Simulation summary

## PbSeO3 in P2_1/c, no. 14
DFT-PBE results
mean atomic volume: 17.9 Å³/atom
measured: PbSeO3 (P21/m): volume 16.00 Å³/atom (diffraction)

## PdCuCs2Cl5 in P4/mmm, no. 123
r2SCAN+rVV10 results
mean atomic volume: 26.4 Å³/atom

## SnF3 in Pm-3m, no. 221, treated as non-magnetic
DFT-r2SCAN results
mean atomic volume: 19.4 Å³/atom

## VMnBiO5 in P-1, no. 2
r2SCAN+U+rVV10 results
mean atomic volume: 13.8 Å³/atom

## Cr2Al3Co3O12 in R3, no. 146
r2SCAN+U results
mean atomic volume: 8.8 Å³/atom

## GdW3(CN)N4 in Cm
DFT-r2SCAN results
mean atomic volume: 13.4 Å³/atom

## CoMoP in Pnma, no. 62
DFT-r2SCAN results
mean atomic volume: 11.9 Å³/atom

## MgCaBa in I4mm, no. 107
DFT-r2SCAN results
mean atomic volume: 42.3 Å³/atom